Calculated properties

When SrCa3Cr4O12 in Pm is calculated with DFT (r2SCAN), the largest spin moment on one atom is 1.950 μB. We ran mBJ on PbFe2SnO6 in R3 and found that its largest spin moment on one atom is 4.049 μB. We ran DFT (r2SCAN) on CdNi3O4 in Pm-3m (remark: doubtful) and found that its largest spin moment on one atom is 1.701 μB. We ran DFT (r2SCAN) on AgNiAlF6 in P321 and found that its largest spin moment on one atom is 1.790 μB. When LiMnNbO4 in P4322 is calculated with DFT (PBE), the largest spin moment on one atom is 4.402 μB. When La5Ni2Al3 in Cmcm is calculated with DFT (PBE), the largest spin moment on one atom is 0.000 μB. When NiSnV2O8 in C2/m is calculated with DFT (PBE), the largest spin moment on one atom is 1.538 μB. When TiNbO4 in Pca21 (biaxially strained by -1.2% in the (100) plane) is calculated with DFT (PBE), the largest spin moment on one atom is 0.395 μB, the energy relative to the unstrained cell is 2.530 meV/atom and the mean in-plane stress, positive in tension is -2.683 GPa. When bixbyite vanadium sesquioxide is calculated with WC, the largest spin moment on one atom is 1.568 μB. Experiment gives it an ordered moment of 0.4 μB (cubic bixbyite, for V, 4 K, neutron powder diffraction). We ran DFT (PBE) on LaCoCu in Pnma and found that its largest spin moment on one atom is 0.000 μB. When Cd3Cr4O6F6 in I-43m is calculated with PBE+U, the largest spin moment on one atom is 3.060 μB. When 2H-barium manganite in P63/mmc (ε_biax = +1.5% in the (0001) plane, all other strains zero) is calculated with DFT (PBEsol), the largest spin moment on one atom is 2.682 μB, the energy relative to the unstrained cell is 3.701 meV/atom and the mean in-plane stress, positive in tension is 3.082 GPa. Experimentally, unstrained BaMnO3 (P63/mmc) has an ordered moment of 1.31 μB (for Mn, 1.7 K, neutron powder diffraction).